DFT results

With r2SCAN meta-GGA, we obtain for B2 YbMg a volume of 28.7 Å³ per atom.
Calculations on the (201) surface of Ti3B2 (P4/mbm) with DFT (PBEsol) yield a surface energy of 2.64 J/m².
With r2SCAN meta-GGA, we obtain for HfAsSe (Immm) a volume of 20.1 Å³ per atom.
With HSE06 hybrid DFT, we obtain for CuGa3As2Te2 (P-4m2) a calculated least direct gap of 0.84 eV, a density of 5.59 g/cm³ and an energy above competing phases of 17 meV/atom.
With r2SCAN meta-GGA, we obtain for Ag2Ta4O11 (R-3c) a calculated band gap of 2.89 eV. When it is measured, the band gap is 3.9 eV (powder).
Calculations on PbBr4 (P21/c) with r2SCAN+rVV10 yield a density of 4.92 g/cm³, an energy above competing phases of 142 meV/atom and a cohesive energy of 2.30 eV/atom.
Calculations on SnS (Pmn21) with HSE06 hybrid DFT yield a calculated least direct gap of 1.26 eV. Experiment gives SnS (orthorhombic, Pnma) a smallest direct gap of 1.3 eV (approximate).
With HSE06 with spin-orbit coupling, we obtain for ordered InAs0.5P0.5 (P-4m2) an excess of the least direct gap over the band gap by HSE06 with spin-orbit coupling of 0.00 eV and a narrowing of HSE06's band gap by spin-orbit coupling of 0.09 eV.
With r2SCAN meta-GGA, we obtain for a neutral Cu vacancy in stannite Cu2ZnGeS4 (I-42m) a change of the net moment by a vacancy of 0.00 μB.
With r2SCAN meta-GGA, we obtain for ScCu4In (F-43m) a shear modulus of 68 GPa and a Young's modulus of 173 GPa.
With r2SCAN meta-GGA, we obtain for VMnGa8 (Pm-3m) a density of 6.14 g/cm³, an energy above competing phases of 12 meV/atom, a cohesive energy of 3.23 eV/atom and a states at Fermi level of 0.11 per eV per atom.
Calculations on Hf5Ge3 (P63/mcm) with RPBE (remark: −1.22 eV and −1.11 eV on other faces) yield an adsorption energy of H by RPBE of -1.361 eV.
Calculations on the (0001) surface of SrTh3N4 (P63/mmc) with r2SCAN meta-GGA yield a work function of 3.04 eV.
With r2SCAN meta-GGA, we obtain for ordered Mg0.5Hg0.5O (R-3m) a volume of 13.3 Å³ per atom.
Calculations on the (011) facet of KTP-type KSnO(AsO4) with r2SCAN meta-GGA yield a surface energy of 0.85 J/m².
Calculations on CdAl2SnAs4 (I-42m) with HSE06+D3 yield a formation energy of -0.33 eV per atom.
With r2SCAN meta-GGA, we obtain for orthorhombic DyPdAl a volume of 19.6 Å³ per atom.
Calculations on PrVO4 (I41/amd) with r2SCAN meta-GGA (remark: without LO-TO splitting) yield a highest zone-center phonon frequency of 894 cm⁻¹. Measurements on it find a highest zone-centre phonon of 869 cm⁻¹ (Raman).
With r2SCAN+U, we obtain for La5Mo2O12 (C2) an energy of a vacancy of O in a face of 4.12 eV.
With r2SCAN meta-GGA, we obtain for perrierite-type Sr4Ti5Si4O22 (C2/m) a net magnetic moment of 0.00 μB per atom.
Calculations on Pd3Te8 (R-3) with r2SCAN meta-GGA yield a density of 7.89 g/cm³, an energy above competing phases of 42 meV/atom, a cohesive energy of 3.00 eV/atom and a states at Fermi level of 0.48 per eV per atom.
Calculations on HfSbH (P-6m2) with HSE06 with spin-orbit coupling yield a narrowing of HSE06's band gap by spin-orbit coupling of 0.25 eV.
Calculations on Cd2Zn (Fm-3m) with r2SCAN meta-GGA yield a surface energy of the lowest termination of (001) of 0.611 J/m² and a work function of the lowest termination of (001) of 4.04 eV.
With r2SCAN+D4, we obtain for TaRhTe4 (Pmn21) a bulk modulus of 34 GPa.